1T-PtSe2, +2.25% shear strain between [1-100] and [0001] | PBE+D3(BJ) (remark: without LO-TO splitting) | highest phonon wavenumber at q = 0 (without LO–TO splitting): 217 cm-1
zinc-blende CuCl (F-43m), +1.5% uniaxial strain along [110] | GFN1-xTB (tight binding) (remark: without LO-TO splitting) | highest phonon wavenumber at q = 0 (without LO–TO splitting): 219 cm-1; vs experimental value: unstrained CuCl (F-43m): highest zone-centre phonon = 173 cm⁻¹ (single crystal, 80 K, Raman)
HfO2 (P4_2/nmc, no. 137), +1% uniaxial strain along [001], other dimensions held | DFT-PBE (remark: without LO-TO splitting) | highest phonon wavenumber at q = 0 (without LO–TO splitting): 658 cm-1; vs experimental value: unstrained HfO2 (monoclinic, P21/c): highest zone-centre phonon = 774 cm⁻¹ (highest Raman-active mode, Raman spectroscopy)
half-Heusler ScNiBi (F-43m) | DFT-PBEsol (remark: without LO-TO splitting) | highest phonon wavenumber at q = 0 (without LO–TO splitting): 224 cm-1